First-principles data

* CsRb2KS2 (space group P-4m2, #115), [100] axis strained uniaxially by +3.6%: PBEsol+D3(BJ) volume 36.1 Å³/atom
* MgZn7SSe7 (space group P3m1, #156): r2SCAN volume 22.8 Å³/atom
* AgHg2InSe2S2 (space group Fmm2, #42): r2SCAN+SOC volume 26.8 Å³/atom
* BiGaO3 (space group Cm, #8): PBEsol volume 12.9 Å³/atom
* Sc2AgF8 (space group C2/m, #12): PET-MAD-S 1.6 (machine-learned potential) volume 12.7 Å³/atom
* MoAs2 (space group C2/m, #12), starting from the C2/m structure: PET-OMAD-S (machine-learned potential) volume 16.5 Å³/atom; vs experimental value: MoAs2 (C2): volume = 16.77 Å³/atom (diffraction)
* Ga4CO4 (space group I-4, #82): LDA volume 12.6 Å³/atom
* Zr4P2SeS3 (space group Pm, #6): rVV10 volume 21.7 Å³/atom